Simulation summary

[r²SCANh] Pb16ThTi7O32 (Cm, No. 8): V/N = 18.1 A^3/atom
[r2SCAN] YFe6Al6 (Immm, No. 71): bulk modulus B_0 = 119 GPa
[HSE06, as a correction to r²SCAN] (010) orthorhombic LiGaSe2 surface, atoms: as cut, against: ZnSe: E_vac − E_VBM (HSE06) = 6.06 eV, E_vac − E_C (HSE06) = 2.85 eV
[r2SCAN] (10-10) MnZn15 surface (P-6m2, No. 187) (remark: on the second side of (10−10), next to Mn and Zn): r2SCAN final-state (FS) energy of H2O split into neighbouring adsorbates = -0.18 eV
[r2SCAN] ordered Mg0.4Zn0.6 (Cmce, No. 64): magnetic moment per atom = 0.00 μB per atom
[r2SCAN] Zr2ReFe3 (R-3m, No. 166): magnetic moment per atom = 0.00 μB per atom
[HSE06+D3] Cu2HgSnSeS3 (Cm, No. 8): formation energy per atom = -0.39 eV per atom
[r2SCAN] ordered Mg0.75Hg0.25O (Pmn21, No. 31): bulk modulus B_0 = 117 GPa
[r²SCAN+rVV10] orthorhombic Bi2Se3: bulk modulus B_0 = 31 GPa; vs experiment: Bi2Se3 (R-3m): bulk modulus 32.9 GPa (powder, equation-of-state fit)
[r2SCAN] TlAgS2 (I-42d): bulk modulus B_0 = 54 GPa
[r2SCAN] Sc32CrSb31 (Im-3m, No. 229): magnetic moment per atom = 0.23 μB per atom
[r2SCAN] (110) Ag3Au4 surface (Immm, No. 71): E_vac − E_F = 4.82 eV
[r2SCAN] ThOSe (P4/nmm, No. 129): bulk modulus B_0 = 125 GPa
[r²SCAN+rVV10] (111) ordered CaSnAs1.5P0.5 surface (C2, No. 5) (remark: perhaps lowered by a distortion): surface energy = 0.61 J/m^2
[r²SCAN+U+rVV10] CaMg3Cr8F48 (P-1, No. 2): V/N = 12.1 A^3/atom
[r2SCAN] RuIrO4 (Cmmm, No. 65), neutral O vacancy: change in total cell magnetization due to one vacancy = 0.05 μB
[r²SCAN+rVV10, for its lowest face] Tb4P3S (I4/mmm, No. 139): E_surf = 0.97 J/m^2, electron work function = 3.33 eV
[r²SCAN+rVV10] chalcopyrite MgGeAs2: ρ_calc = 4.20 g/cm³, formation energy with respect to competing phases = 13 meV/atom, cohesive energy (E_coh) = 3.35 eV per atom
[r²SCAN+rVV10] ordered MgSnAs0.5P1.5 (C2, No. 5): V/N = 25.4 A^3/atom
[r2SCAN] (11-20) HfTi2 surface (P6/mmm, No. 191): surface energy = 2.11 J/m^2
[RPBE] (105) Cu3Au4 surface (I4/mmm, No. 139): E_vac − E_F = 4.70 eV
[r²SCAN+rVV10] ordered Hg0.5Cd0.5Te (I-42d, No. 122): V/N = 34.7 A^3/atom
[r2SCAN] Zr2Pd2Au (Cmcm): V/N = 18.3 A^3/atom
[r2SCAN] MgNi5As2 (Immm, No. 71): bulk modulus B_0 = 148 GPa
[r2SCAN] La3Co4Si4 (I-43m): V/N = 17.8 A^3/atom
[r2SCAN] Ag2NiF4 (Pbam, No. 55): magnetic moment per atom = 0.00 μB per atom
[r²SCAN+rVV10] ordered Cd0.5Zn0.5Te0.25Se0.75 (C2, No. 5): shear modulus G = 20 GPa, modulus of elasticity = 54 GPa
[r2SCAN] (130) KCaI3 surface (Cmcm, No. 63): surface energy = 0.17 J/m^2
[r²SCAN+rVV10] Cu2HgGeTe2Se2 (C2, No. 5): ρ_calc = 6.63 g/cm³, formation energy with respect to competing phases = 21 meV/atom, cohesive energy (E_coh) = 3.12 eV per atom
[r²SCAN+rVV10] Tl2CdCl8 (C2/m, No. 12): ρ_calc = 4.50 g/cm³, formation energy with respect to competing phases = 15 meV/atom, cohesive energy (E_coh) = 2.56 eV per atom
[r²SCAN+rVV10] SrSn2P2 (R-3m): formation energy per atom = -0.62 eV per atom
[the study of adsorption in BEEF-vdW (on RPBE's structures)] (100) Ti6C3N2H surface (C2/m, No. 12): standard deviation of the hydrogen adsorption energy over the BEEF-vdW ensemble = 0.12 eV